Calculated properties

In<sub>3</sub>PAs<sub>2</sub> (Pmm2) was studied in SCAN0, where its calculated band gap E<sub>g</sub> equals 1.34 eV. In experiments on In3PAs2 (alloy, F-43m), the band gap is 0.7 eV (0 K, transmission edge and photoluminescence).

Within DFT-HSE06, Li2Pb2PSb (R3m) is found to have a calculated band gap E<sub>g</sub> of 0.00 eV.

CsRb<sub>2</sub>MgCl<sub>5</sub> (Immm) (in the CsRb<sub>2</sub>MgBr<sub>5</sub> lattice) was studied in PBE0, where its calculated band gap E<sub>g</sub> equals 6.17 eV.

GaAl2N3 (P4/nmm) (at 5 GPa) was studied in DD-r2SCANH, where its calculated band gap E<sub>g</sub> equals 4.48 eV. Measurements on GaAl2N3 (alloy, P63mc) find a band gap of 4.87 eV (film, optical transmittance and reflectance).

CaZn<sub>2</sub>Ge<sub>2</sub> (Fmmm) was studied in DFT-HSE06, where its calculated band gap E<sub>g</sub> equals 0.00 eV.

CaSb<sub>2</sub>SnO<sub>6</sub> (R3) (under +0.75% shear between [1-100] and [0001]) was studied in DFT-PBEsol, where its calculated band gap E<sub>g</sub> equals 3.09 eV.

Within TASK, NaCuHgHfSSe<sub>3</sub> (P1) is found to have a calculated band gap E<sub>g</sub> of 0.87 eV.

Within vdW-DF2, TaAl (P6<sub>3</sub>/mmc) is found to have a calculated band gap E<sub>g</sub> of 0.00 eV. In experiments on TaAl (phase not stated), the band gap is 0 eV (metallic, no gap).

In<sub>3</sub>Al<sub>2</sub>As<sub>5</sub> (R3m) was studied in DD-r2SCANH, where its calculated band gap E<sub>g</sub> equals 1.14 eV.

InGeSb (Cm) (on the lattice of InGeBi) was studied in DFT-PBEsol, where its calculated band gap E<sub>g</sub> equals 0.00 eV.

Within BEEF-vdW, TaCu<sub>2</sub> (P6/mmm) is found to have a calculated band gap E<sub>g</sub> of 0.00 eV.

Within DD-r2SCANH+SOC, K<sub>3</sub>NbS<sub>4</sub> (I-43m) (in the Tl<sub>3</sub>NbS<sub>4</sub> lattice) is found to have a calculated band gap E<sub>g</sub> of 4.12 eV.

Within DFT-HSE06, Al2PAs (C2/m) is found to have a calculated band gap E<sub>g</sub> of 1.02 eV.

Within DFT-HSE06, Ag<sub>2</sub>CdGeTe<sub>4</sub> (I-42m) is found to have a calculated band gap E<sub>g</sub> of 0.53 eV.

Within BEEF-vdW, ScAgS<sub>2</sub> (P-3m1) (in the ScAgSe<sub>2</sub> lattice) is found to have a calculated band gap E<sub>g</sub> of 1.59 eV.

Within DFT-r2SCAN, InGa<sub>5</sub>P<sub>3</sub>As<sub>3</sub> (P3m1) is found to have a calculated band gap E<sub>g</sub> of 0.67 eV.

Within DD-RSH-CAM, InGaS<sub>2</sub>Se (Cm) (biaxially strained by +0.75% in the (001) plane) is found to have a calculated band gap E<sub>g</sub> of 1.81 eV.

Within mTASK, SrAl<sub>2</sub>TiO<sub>6</sub> (R-3) is found to have a calculated band gap E<sub>g</sub> of 4.54 eV.

Within DFT-PBEsol, PbHg<sub>4</sub>S<sub>4</sub>Se (R3m) (in the CdHg<sub>4</sub>S<sub>4</sub>Se lattice) (remark: doubtful: the gap is so narrow that the bands may be crossed or inverted) is found to have a calculated band gap E<sub>g</sub> of 0.14 eV.

Within HSEsol, In2GaAlSb4 (Pm) is found to have a calculated band gap E<sub>g</sub> of 0.36 eV.

Li7Sb (P-6m2) was studied in OFR2, where its calculated band gap E<sub>g</sub> equals 0.00 eV.

Within DFT-r2SCAN, Cd<sub>5</sub>MgS<sub>6</sub> (C2/m) is found to have a calculated band gap E<sub>g</sub> of 0.96 eV.

TaNbSi3C5 (P3m1) (at 3 GPa) was studied in DFT-HSE06, where its calculated band gap E<sub>g</sub> equals 0.00 eV.

Within DFT-HSE06, Re<sub>4</sub>S<sub>4</sub>Te<sub>3</sub>Se (R3m) (biaxially strained by -0.5% in the (0001) plane) is found to have a calculated band gap E<sub>g</sub> of 0.49 eV.